[PBEsol] La2CoCuSb4 (space group P-4m2), +1.5% biaxial strain in the (001) plane (remark: doubtful): largest local magnetic moment (spin contribution) = 0.525 μB
[PBE] wolframite-type nickel tungstate, -1.2% uniaxial strain along [100]: largest local magnetic moment (spin contribution) = 1.552 μB, E_strained − E_unstrained = 0.821 meV/atom, longitudinal stress in uniaxial tension (+) or compression (−) = -1.798 GPa [observed: unstrained NiWO4 (P2/c): ordered moment 2.25 μB (single crystal, for Ni, single-crystal neutron diffraction)]
[LDA] Mo6NiS8 (space group R-3): largest local magnetic moment (spin contribution) = 0.149 μB
[HSE06] NbMnCoTl (space group F-43m) (remark: not the ground state): largest local magnetic moment (spin contribution) = 3.659 μB
[PBE] MgCr2O4 (space group Cmc21), -0.5% uniaxial strain along [001]: largest local magnetic moment (spin contribution) = 2.285 μB, E_strained − E_unstrained = 0.222 meV/atom, longitudinal stress in uniaxial tension (+) or compression (−) = -1.382 GPa [observed: unstrained MgCr2O4 (I41/amd): ordered moment 2.08 μB (for Cr, neutron diffraction)]
[PBE+U] In3CrMn2O9 (space group Cmcm): largest local magnetic moment (spin contribution) = 4.170 μB
[PBE] orthorhombic yttrium chromite, spins ferromagnetic: largest local magnetic moment (spin contribution) = 2.370 μB [observed: YCrO3 (orthorhombic perovskite, Pnma): ordered moment 3 μB (for Cr, neutron diffraction)]
[PBE+U] Mn2Ti2O7 (space group C2/m): largest local magnetic moment (spin contribution) = 3.850 μB
[PBE] Ti3VO8 (space group P-4m2), +0.8% uniaxial strain along [001]: largest local magnetic moment (spin contribution) = 0.961 μB, E_strained − E_unstrained = 0.193 meV/atom, longitudinal stress in uniaxial tension (+) or compression (−) = 0.765 GPa
[r2SCAN] AgMoO3 (space group Pm-3m), on the lattice of AgNbO3: largest local magnetic moment (spin contribution) = 0.308 μB
[r2SCAN] Mn2SbNbO7 (space group Ima2): largest local magnetic moment (spin contribution) = 4.530 μB
[PBE+U] KLaCrO3 (space group C2), +2.4% biaxial strain in the (001) plane: largest local magnetic moment (spin contribution) = 3.413 μB
[r2SCAN] calcite-type chromium borate: largest local magnetic moment (spin contribution) = 2.903 μB
[r2SCAN] Li2MnCu2O4 (space group Cmcm): largest local magnetic moment (spin contribution) = 3.700 μB
[r2SCAN] Na3Mn2F7 (space group I4/mmm): largest local magnetic moment (spin contribution) = 4.570 μB
[r2SCAN] Mg3MnFeO5 (space group Cm): largest local magnetic moment (spin contribution) = 4.460 μB
[HSE06] CrAl3O6 (space group R3), at 3 GPa: largest local magnetic moment (spin contribution) = 2.868 μB
[LAK] Pb2FeNbO6 (space group Pmm2), spins alternating (010) planes: largest local magnetic moment (spin contribution) = 4.110 μB [observed: PbFe0.5Nb0.5O3 (alloy, rhombohedral perovskite, R3): ordered moment 0.8 μB (polycrystal, for Fe, 77 K, neutron diffraction)]
[RPBE] manganese telluride (space group Cmc21): largest local magnetic moment (spin contribution) = 4.064 μB [observed: MnTe (P63/mmc): ordered moment 4.62 μB (for Mn, at 2 K, by neutron diffraction, on a single crystal)]
[HSE06] LiCaTiH6 (space group F-43m): largest local magnetic moment (spin contribution) = 0.741 μB
[PBEsol] FeInO3 (space group R32) (remark: not the ground state): largest local magnetic moment (spin contribution) = 3.782 μB
[WC] FePt3Pd2 (space group Pmmm): largest local magnetic moment (spin contribution) = 3.173 μB
[PBE+U] Cu2MnTlF7 (space group C2/c): largest local magnetic moment (spin contribution) = 4.590 μB
[PBE] CdMnSe2 (space group C2/m): largest local magnetic moment (spin contribution) = 4.576 μB
[r2SCAN] CsPtNiF5 (space group Imma): largest local magnetic moment (spin contribution) = 1.740 μB
[PBEsol] FeZnO2 (space group P-6m2), on the lattice of MnZnO2 (remark: doubtful): largest local magnetic moment (spin contribution) = 3.605 μB
[PBE+U] Bi2Mn2Ga2O9 (space group Pbam): largest local magnetic moment (spin contribution) = 3.840 μB
[PBE+U] Gd5Fe2B6 (space group R-3m): largest local magnetic moment (spin contribution) = 7.030 μB
[PBEsol] BaYCuCoO5 (space group P4mm), +1% uniaxial strain along [100]: largest local magnetic moment (spin contribution) = 0.172 μB, E_strained − E_unstrained = 0.708 meV/atom, longitudinal stress in uniaxial tension (+) or compression (−) = 1.998 GPa
[PBE+U] Gd3Ag2Cd6 (space group Im-3m): largest local magnetic moment (spin contribution) = 7.120 μB
[PBE] NiClI, two-dimensional crystal, -1.2% biaxial strain in its plane (remark: doubtful): largest local magnetic moment (spin contribution) = 1.320 μB
[r2SCAN] KMnP3O9 (space group P-6c2): largest local magnetic moment (spin contribution) = 4.610 μB